{"compound": "Sc5Sb4S", "space_group": "I4/mmm, no. 139", "method": "r²SCAN+rVV10", "volume [Å³ per atom]": 24}
{"compound": "dipotassium sulfite", "space_group": "P-3m1, no. 164", "method": "DFT-HSE06", "volume [Å³ per atom]": 18}
{"compound": "Tc-Al compound TcAl2", "space_group": "Fddd, no. 70", "method": "DFT-r2SCAN", "volume [Å³ per atom]": 14}
{"compound": "Sr2CuFeO6", "space_group": "P4/mmm", "method": "DFT-r2SCAN", "volume [Å³ per atom]": 11}
{"compound": "Er-V-Al compound ErV2Al20", "space_group": "Fd-3m, no. 227", "method": "DFT-r2SCAN", "volume [Å³ per atom]": 16, "experimental value": "volume 16.63 Å³/atom (diffraction)"}
{"compound": "rubidium lutetium tungsten oxide (RbLuW2O8)", "space_group": "P-3m1, no. 164", "method": "DFT-r2SCAN", "volume [Å³ per atom]": 20}
{"compound": "aluminum molybdenum sulfide (AlMo4S8)", "space_group": "F-43m, no. 216", "method": "DFT-r2SCAN", "volume [Å³ per atom]": 18, "experimental value": "volume 17.65 Å³/atom (diffraction)"}
{"compound": "cadmium zinc oxide (CdZn2O3)", "space_group": "Cmc21, no. 36", "method": "DFT-r2SCAN", "volume [Å³ per atom]": 13}
{"compound": "indium aluminum arsenide (InAlAs2)", "space_group": "R3m, no. 160", "method": "HSE06+D3", "volume [Å³ per atom]": 25}
{"compound": "tantalum tin carbide (Ta3SnC)", "space_group": "Cmcm, no. 63", "method": "DFT-r2SCAN", "volume [Å³ per atom]": 16}
{"compound": "Mn-Co-Ga compound MnCo3Ga2", "space_group": "P4/nmm, no. 129", "method": "DFT-r2SCAN", "volume [Å³ per atom]": 12}
{"compound": "gallium tin oxide (GaSnO2)", "space_group": "R-3m, no. 166", "method": "DFT-r2SCAN", "volume [Å³ per atom]": 13}
{"compound": "BaPb2O2Te", "space_group": "P21/m", "method": "r²SCAN+rVV10", "volume [Å³ per atom]": 26}
{"compound": "K-Au-Cd compound KAu2Cd4", "space_group": "I4/mmm, no. 139", "method": "DFT-r2SCAN", "volume [Å³ per atom]": 22}
{"compound": "Ta2Ir3B5", "space_group": "Imm2", "method": "DFT-r2SCAN", "volume [Å³ per atom]": 11}
{"compound": "titanium silicide (Ti2Si3)", "space_group": "Immm, no. 71", "method": "DFT-r2SCAN", "volume [Å³ per atom]": 15}
{"compound": "copper iron gallium oxide (Cu8FeGa7O16)", "space_group": "P1, no. 1", "method": "DFT-r2SCAN", "volume [Å³ per atom]": 12}
{"compound": "titanium cobalt lead germanide (Ti7Co16PbGe8)", "space_group": "Fm-3m, no. 225", "method": "DFT-r2SCAN", "volume [Å³ per atom]": 13}
{"compound": "Si2BP", "space_group": "I-42d, no. 122", "method": "DFT-r2SCAN", "volume [Å³ per atom]": 15}
{"compound": "Nb-W compound Nb5W3", "space_group": "P4/mmm, no. 123", "method": "DFT-r2SCAN", "volume [Å³ per atom]": 17}
{"compound": "Ti36B", "space_group": "P-3m1", "system": "no spin", "method": "DFT-r2SCAN", "volume [Å³ per atom]": 17}
{"compound": "copper niobium telluride (CuNb2Te4)", "space_group": "P21/m, no. 11", "method": "r²SCAN+rVV10", "volume [Å³ per atom]": 25}
{"compound": "imiterite (Ag2HgS2)", "method": "DFT-r2SCAN", "volume [Å³ per atom]": 21, "experimental value": "volume 20.34 Å³/atom (diffraction)"}
{"compound": "AgInTeS", "space_group": "I212121, no. 24", "method": "DFT-HSE06", "volume [Å³ per atom]": 29}
{"compound": "tin arsenide (Sn4As3)", "space_group": "R-3m, no. 166", "method": "DFT-r2SCAN", "volume [Å³ per atom]": 25, "experimental value": "volume 24.76 Å³/atom (diffraction)"}
{"compound": "Ta8Sn", "space_group": "I4/mmm", "method": "DFT-PBEsol", "volume [Å³ per atom]": 18}
{"compound": "strontium vanadate fluoride", "space_group": "P63/m, no. 176", "method": "r²SCAN+rVV10", "volume [Å³ per atom]": 15}
{"compound": "Ho-Ni-Cu-Pb compound Ho8NiCu8Pb7", "space_group": "Cm, no. 8", "system": "non-spin-polarized", "method": "DFT-r2SCAN", "volume [Å³ per atom]": 21}
{"compound": "InIr2O6", "space_group": "P21/m", "method": "DFT-r2SCAN", "volume [Å³ per atom]": 11}
{"compound": "cesium tin sulfide (CsSn4S8)", "space_group": "R-3m, no. 166", "method": "DFT-r2SCAN", "volume [Å³ per atom]": 32}
{"compound": "Mn-Co-Al compound MnCo5Al6", "space_group": "P4/mmm, no. 123", "method": "DFT-r2SCAN", "volume [Å³ per atom]": 12}
{"compound": "Ag2BeSiSe4", "space_group": "I-4, no. 82", "method": "DFT-HSE06", "volume [Å³ per atom]": 22}